Ca2Co2O5 (P2/c): theory against experiment

Volume. Calculations give 12.12 Å³/atom with r2SCAN+U. Measurements give 11.94 Å³/atom (240 K, diffraction).